MgNbPd₆ in Fm-3m by DFT (r2SCAN) → ratio of the second-greatest to the greatest of the three principal plasma energies 1, share of sunlight that a flat surface absorbs 38 %, transmittance of daylight through a film 10 nm thick 16 %, plasmonic quality −ε1/ε2 at 633 nm 0.15, reflectance at 633 nm 62 %, contrast of the reflectance between polarisations at 633 nm 0 points
KCuSe in P6₃/mmc, (11-21) face by r2SCAN+rVV10 → surface energy 0.54 J/m2
In3AlP4 in P-43m by r2SCAN+rVV10 → bulk modulus 76 GPa
GaAlN2 in P3m1 by a calculation of effective masses (r2SCAN on HSE06's structure, without spin-orbit coupling) → distance from the electrons' edge to the other spin's 0.00 eV, electrons' distance to the next band at their edge 2.84 eV, holes' least distance to the next band, among the states near their edge 0.00 eV, hole mass in the lightest direction 1.35 mₑ, hole mass in the heaviest direction 3.31 mₑ, distance from the holes' edge to the other spin's 0.00 eV
HP-LaPdSn by r2SCAN+rVV10 → formation energy -1.00 eV/atom
ScB₃O₆ in Ibam, temperature: 300 by DFT (r2SCAN) → lattice thermal conductivity along c at 300 K by the Boltzmann equation in r2SCAN 9.55 W/(m K)
Ca2Ni3O8 in C2/m by r2SCAN+U → bulk modulus 147 GPa
CdBeSe2 in I-42d, temperature: 300 by DFT (r2SCAN) → lattice thermal conductivity in its best direction at 300 K by the Boltzmann equation in r2SCAN 7.64 W/(m K), mean lattice thermal conductivity with one isotope of each element at 300 K by the Boltzmann equation in r2SCAN 7.38 W/(m K), share of the heat-carrying phonons' scattering that is by four-phonon collisions at 300 K by the Boltzmann equation in r2SCAN 10.5 %, free path beyond which half of the heat is carried at 300 K by the Boltzmann equation in r2SCAN 161.4 nm, lattice thermal conductivity along a at 300 K by the Boltzmann equation in r2SCAN 7.64 W/(m K), lattice thermal conductivity along b at 300 K by the Boltzmann equation in r2SCAN 7.64 W/(m K)
Heusler Fe2TiSn in Fm-3m, (100) surface by DFT (r2SCAN) → surface energy 1.66 J/m2
AgCd₂InS₄ in I-42m by PBEsol, with HSE06's band energies → acoustic phonons' share of the holes' resistance, to the nearest 5% 5 %, momentum relaxation time of holes 22 fs, hole mobility along c, where the crystal is tetragonal, trigonal or hexagonal 52 cm²/(V s), hole mobility from full matrix elements, along the best axis 52 cm²/(V s), size of the Seebeck coefficient with 10¹⁸ holes per cm³, by that model 470 μV/K, holes' density-of-states mass on HSE06's bands 0.98 mₑ
CaPdCu in Imma by DFT (r2SCAN) → volume 17.7 Å³/atom
Na₂SnS₂ in Pbcn, (100) face by r2SCAN+rVV10 → surface energy 0.24 J/m2
AgHg₂AlS₄ in I-42m by DFT (r2SCAN) → magnetic moment 0.00 μB/atom
Sr₂PdO₃ in Immm by r2SCAN+rVV10 → formation energy -2.35 eV/atom
In4SnSe8 in R3m by HSE06 with spin-orbit coupling where it matters, at 300 K → density-of-states mass of the electrons in HSE06 0.08 mₑ
Li₃Mn₃Ti₂O₁₀ in P-1 by r2SCAN+U with the gap of HSE06, with independent particles → film's extinction coefficient k at 365 nm 0.00, film's refractive index n at 365 nm 2.27
Cr₂SiO₄ (chromous orthosilicate) in Fddd by r2SCAN+U (remark: the crystal is unstable) → energy given off in reacting with ice 1.30 eV per molecule
TaCoB₂ in Pnma by DFT (r2SCAN) → volume 9.4 Å³/atom
Fe₅SiB₂ in I4/mcm by DFT (r2SCAN) → largest atomic moment 2.57 μB, magnetisation 1.66 T, size of the spin polarisation at Fermi level 38 %, lead of parallel spins over the best other order 32 meV per magnetic atom [experiment: net moment = 1.13 μB/atom (at 5 K, from the magnetisation in 5 T, on a polycrystal)]
WRu₃ in P6₃/mmc by DFT (r2SCAN) → magnetic moment 0.00 μB/atom
K2SiN2 in Ibam, (130) surface by DFT (r2SCAN) → surface energy 0.36 J/m2
Cu₁₆Zn₆Si₇ in Fm-3m by DFT (r2SCAN) → shear modulus 52 GPa, Young's modulus 137 GPa
CsSbS₂ in P2₁/c by r2SCAN with independent particles and HSE06's gap, at 589 nm → birefringence at 589 nm, if that lies below the direct gap 0.468, refractive index at 589 nm, if that lies below the direct gap 2.61
HfGeTe₃ in Pnma by hybrid DFT (HSE06) → calculated least direct gap 0.55 eV